DFT results

Experimentally, ZrO2 (P21/c) has a volume of 11.74 Å³/atom (diffraction). We ran DFT (PBEsol) on monoclinic zirconium(IV) oxide (P2$_{1}$/c) and found that its volume is 11.6 Å^3/atom.